DFT results

Formula	Space group	System	Functional	Remark	Result	lab value
orthorhombic Li₂CaCl₂Br₂	Cmmm	-	PBE0	-	calculated lowest direct band-gap energy E_dir 6.712 eV	-
AgInTe2O8	C2/m	on the lattice of AgInSe2O8	mBEEF	-	calculated lowest direct band-gap energy E_dir 0.453 eV	-
GaSb (gallium antimonide)	-	pressurized to 1.5 GPa	PET-OMat-S (machine-learned potential)	without LO-TO splitting	top zone-centre optical mode 219 cm-1	GaSb (F-43m): highest zone-centre phonon = 226 cm⁻¹ (by Raman scattering, on a bulk sample)
tetragonal MoGaO₄	I4₁md	-	HSE	-	cell volume per atom 10.5 Å3/atom	-
NaCl-type cadmium selenide	-	+2% (001) biaxial strain	PET-MAD-S 1.6 (machine-learned potential)	-	cell volume per atom 23.5 Å3/atom	unstrained CdSe (P63mc): volume = 28.05 Å³/atom (diffraction)
TaW2	Cmcm	-	GGA-PBEsol	-	density of electronic states g(E) within roughly 0.2 eV on either side of the Fermi level 0.406 states/eV per atom	-
LuHAt2	P63/mmc	-	PET-MAD-S 1.6+D3(BJ) (machine-learned potential)	-	cell volume per atom 26.8 Å3/atom	-
NiZnSn2O6	R3	-	SevenNet-l3i5 (machine-learned potential)	-	elastic stiffness coefficient c44 38.73 GPa; Poisson's ratio (Voigt–Reuss–Hill average) 0.345; vL (polycrystal) 5.771 km/s; transverse acoustic velocity vT in polycrystalline form 2.805 km/s; ΘD (elastic) 413.1 K	-
tetragonal Zn₅AgSi	P4/mmm	-	r²SCAN+SOC	-	E_form 0.08 eV atom⁻¹	-
NbPdSi	P63/mmc	-	optB86b-vdW	-	E_form -0.48 eV atom⁻¹	-
tetragonal ScNbO₄ (scandium niobate)	I4₁/a	-	SevenNet-l3i5 (machine-learned potential)	-	lowest optical phonon frequency at Γ (imaginary shown as negative) 72.64 cm-1	-
Be2Mg2SeTe3	R3m	-	HSE	-	ΘD (elastic) 255.8 K	-
h-BN	P63/mmc	+3% shear strain between [0001] and [1-100]	HSE	-	calculated lowest direct band-gap energy E_dir 5.918 eV	BN (hexagonal layered, P63/mmc): smallest direct gap = 6.36 eV (film, 300 K, photocurrent excitation spectroscopy)
trigonal LiRhS₂	P-3m1	+4.5% [0001]/[1-100] shear strain	PBEsol+DMFT	-	calculated E_gap 1.11 eV	-
orthorhombic HfVW₂	Cmmm	-	HSEsol	-	calculated E_gap 0.00 eV	-
MgZr3Pt2CuAl2	Amm2	-	r²SCAN	-	cell volume per atom 17.8 Å3/atom	-
Rb2YBiTe4	P2/m	-	HSE	-	calculated lowest direct band-gap energy E_dir 2.224 eV	-
monoclinic Sn₂SO₂	Cm	-	evGW0@r²SCAN	-	calculated E_gap 2.60 eV	-
hexagonal Zn₃Ag₃Al₂	P-62m	-	LAK	-	calculated E_gap 0.00 eV	-
tetragonal hafnium dioxide	-	-2.4% (001) biaxial strain	r²SCAN	-	a-axis length 3.476 angstrom; c lattice constant 5.236 angstrom; density 11.05 g/cm³; average nearest-neighbor distance ⟨dNN⟩ 2.026 angstrom; shortest O–neighbor distance in the first coordination shell 2.026 angstrom; maximum distance from O to its first-shell neighbors 2.026 angstrom	unstrained HfO2 (tetragonal, P42/nmc): density = 10.01 g/cm³ (high-temperature phase)
Zr2VSi2	P4/mbm	on the lattice of Nb2VSi2	MS-PBEl	-	density of electronic states g(E) within roughly 0.2 eV on either side of the Fermi level 0.481 states/eV per atom	-
orthorhombic Na₂V₂Br₅Cl	Amm2	-	PBEsol+DMFT	not the ground state	largest long-lived d-shell local moment in the paramagnetic state 2.964 μ_B; highest instantaneous on-site magnetic moment of the d electrons 3.048 μ_B	-
CrN2	P-6m2	-	r²SCAN	-	cell volume per atom 7.8 Å3/atom	-
orthorhombic SnSbSe	Pmn2₁	-	PET-MAD-S 1.6 (machine-learned potential)	-	B0 39 GPa	-